ordered Hg0.5Cd0.5C2N2S2 in I-4, under uniaxial strain of -3% in the [100] direction; HSE; calculated smallest valence-to-conduction band gap at the same k-point: 3.744 eV [experiment: unstrained Hg0.5Cd0.5C2N2S2 (I-4): band gap = 3.27 eV]
SnScIO6 in P312; HISS; calculated smallest valence-to-conduction band gap at the same k-point: 2.705 eV
antifluorite K2S; r²SCAN; calculated smallest valence-to-conduction band gap at the same k-point: 2.979 eV
Cd2SiGePAs3 in P1, on the lattice of Zn2SiGePAs3; LDA; calculated smallest valence-to-conduction band gap at the same k-point: 1.024 eV
K3Cu3P2 in R-3m; HSE; calculated smallest valence-to-conduction band gap at the same k-point: 2.066 eV
Au2AgTeSe3I in Cm, under uniaxial strain of +3% in the [001] direction; GGA-PBEsol; calculated smallest valence-to-conduction band gap at the same k-point: 0.465 eV
AgBi2Sc3Se8 in R3m; HSE; calculated smallest valence-to-conduction band gap at the same k-point: 1.798 eV
BeAg2GeS4 in I-42m; HSE; calculated smallest valence-to-conduction band gap at the same k-point: 1.852 eV
K2Pt in Fm-3m; TPSS; calculated smallest valence-to-conduction band gap at the same k-point: 1.424 eV
BiAg5Ba2Se5S in Cm; r²SCAN; calculated smallest valence-to-conduction band gap at the same k-point: 1.309 eV
Bi2SrO4 in C2/m, +1.5% (100) biaxial strain; vdW-DF3-opt2; calculated smallest valence-to-conduction band gap at the same k-point: 2.694 eV
Ga3Pb3Ge2SbO14 in P321; rVV10; calculated smallest valence-to-conduction band gap at the same k-point: 2.681 eV
BiY2SbO8 in Cmmm; PBE0-1/3; calculated smallest valence-to-conduction band gap at the same k-point: 3.335 eV
ordered Mg0.25Hg0.25Zn0.25Cd0.25Te in Cm, -1% (010) biaxial strain; DD-PBE0; calculated smallest valence-to-conduction band gap at the same k-point: 1.293 eV
SnSi3O8 in Pmmm; HSE; calculated smallest valence-to-conduction band gap at the same k-point: 5.148 eV
MgSrBaAs2 in Cmc2_1, at 1.5 gigapascals; HISS+SOC; calculated smallest valence-to-conduction band gap at the same k-point: 1.876 eV
ordered Ga0.625Al0.375As in R3m; HSE; calculated smallest valence-to-conduction band gap at the same k-point: 1.633 eV
GaSb in R-3m, under uniaxial strain of -2% in the [0001] direction; HSE; calculated smallest valence-to-conduction band gap at the same k-point: 0.908 eV [experiment: unstrained GaSb (zincblende, F-43m): band gap = 0.75 eV (300 K)]
Ba4Ge3O10 in I4/mmm, under uniaxial strain of -0.75% in the [110] direction; LC-ωPBE; calculated smallest valence-to-conduction band gap at the same k-point: 7.738 eV; E_strain: 0.652 meV per atom; uniaxial stress σ (positive in tension): -2.181 GPa
Li2KSbS4 in I-42m; AK13; calculated smallest valence-to-conduction band gap at the same k-point: 3.019 eV
ordered AlAs0.5Sb0.5 in R3m, +3% strain along [0001], no Poisson relaxation; TPSSh; calculated smallest valence-to-conduction band gap at the same k-point: 1.048 eV
Ca2PtSe in R-3m, on the lattice of Ba2PtSe; r²SCAN; calculated smallest valence-to-conduction band gap at the same k-point: 1.152 eV
In7AlP8 in R3m; PBE0-1/3; calculated smallest valence-to-conduction band gap at the same k-point: 2.720 eV
ordered InP0.75As0.25 in P3m1; LDA; calculated smallest valence-to-conduction band gap at the same k-point: 0.298 eV